DFT results

Q: What does SCAN give for TiVO4 (Pmn21)?
A: The net magnetic moment μ is 0.17 Bohr magnetons per atom.

Task: estimate the PBE+D3(BJ) result for MoSeTe (P21/m).
Answer: D(E) averaged from about 0.4 eV below to about 0.4 eV above EF 0.352 states/eV per atom

Q: What does LDA give for Zr2N2O (I4/mmm) (remark: doubtful)?
A: The hole effective mass (harmonic mean over directions) is 0.656 m0.

Q: What does PBE give for TaVMo (P3m1)?
A: The D(E) averaged from about 0.2 eV below to about 0.2 eV above EF is 1.097 states/eV per atom and the average electron speed at the Fermi level is 3.729 10⁵ m/s.

Task: estimate the r2SCAN result for cubic perovskite strontium manganese trioxide (remark: not the ground state; doubtful).
Answer: D(E) averaged from about 0.2 eV below to about 0.2 eV above EF 0.062 states/eV per atom and degree of spin polarisation around EF -14.86 %

Task: estimate the PET-OMat-S (machine-learned potential) result for VPtSi (vanadium platinum silicide) (P-62m) (remark: not the ground state).
Answer: atomic volume 14.5 Å³ per atom

Task: estimate the PBE result for Si5GeN8 (Pm) (+3% biaxial strain in the (001) plane, other dimensions held).
Answer: hole effective mass (harmonic mean over directions) 1.093 m0 and average in-plane normal stress (+ tensile, − compressive) 14.17 GPa

Q: What does rev-vdW-DF2 give for MoVS4 (molybdenum vanadium sulfide) (P-6m2) (+2% biaxial strain in the (0001) plane)?
A: The lattice strain Δd/d0 of the (0001) planes is -0.762 %.

Task: estimate the PBEsol result for InAlO3 (indium aluminum oxide) (C2/m) (at 6 GPa).
Answer: calculated band gap 2.51 eV

Task: estimate the GFN1-xTB (tight binding) result for zinc blende SiGe (remark: without LO-TO splitting).
Answer: maximum zone-center phonon frequency (no LO-TO splitting) 332 cm^-1
In the lab, Si0.5Ge0.5 (diamond-type random alloy, Fd-3m) shows a highest zone-centre phonon of 490 cm⁻¹ (film, 300 K, Raman scattering).

Q: What does RPBE give for HfZrO4 (P-4m2)?
A: The calculated Eg (direct) is 4.254 eV.

Q: What does HSE06@PBE give for Sn3ZnO4 (tin zinc oxide) (P4mm)?
A: The calculated band gap is 0.98 eV.

Task: estimate the PBEsol result for PbSn2C3 (lead tin carbide) (P3m1) (-3% uniaxial strain along [0001], other dimensions held).
Answer: elastic strain energy 13.58 meV/atom and longitudinal stress in uniaxial tension (+) or compression (−) -8.505 GPa

Q: What does PET-OMat-S (machine-learned potential) give for CuGaSSe (Cc)?
A: The lowest optical phonon frequency at Γ (imaginary shown as negative) is 67.29 cm^-1.

Q: What does LDA give for GaBNP (P3m1)?
A: The lowest optical phonon frequency at Γ (imaginary shown as negative) is 156.1 cm^-1.

Q: What does GLLB-SC give for zinc-blende InP (F-43m) (+1.2% biaxial strain in the (110) plane)?
A: The calculated band gap is 0.98 eV.
Experiment gives unstrained InP (zincblende, F-43m) a band gap of 1.42 eV (direct).

Task: estimate the WC result for WMoN2 (tungsten molybdenum nitride) (P6_3/mmc) (+1.5% uniaxial strain along [0001], other dimensions held).
Answer: D(E) averaged from about 0.2 eV below to about 0.2 eV above EF 0.377 states/eV per atom

Task: estimate the PBE+D4 result for a sheet of AlPN2 (-0.8% biaxial strain in its plane).
Answer: calculated band gap 1.83 eV

Task: estimate the PET-OMat-S (machine-learned potential) result for Zn5HgTe6 (zinc mercury telluride) (P3m1).
Answer: atomic volume 30.7 Å³ per atom

Task: estimate the rev-vdW-DF2 result for Fe9PtPd2 intermetallic (P4/mmm).
Answer: D(E) averaged from about 0.4 eV below to about 0.4 eV above EF 1.199 states/eV per atom, degree of spin polarisation around EF -43.72 % and highest spin magnetic moment among all atomic sites 2.665 Bohr magnetons

Q: What does GFN1-xTB (tight binding) give for GaN (gallium mononitride) (at 6 GPa)?
A: The atomic volume is 12.3 Å³ per atom.
Experimentally, GaN (P63mc) at ambient pressure has a volume of 11.52 Å³/atom (diffraction).

Q: What does r2SCAN give for a two-dimensional crystal of TiSTe (+1% biaxial strain in its plane) (remark: doubtful)?
A: The D(E) averaged from about 0.2 eV below to about 0.2 eV above EF is 0.245 states/eV per atom.

Q: What does PBE give for SnZrGe2 (tin zirconium germanide) (P-4m2)?
A: The calculated band gap is 0.00 eV.

Task: estimate the MACE-MPA-0+D3(BJ) (machine-learned potential) result for Al2TeSe (R3m).
Answer: B0 30 GPa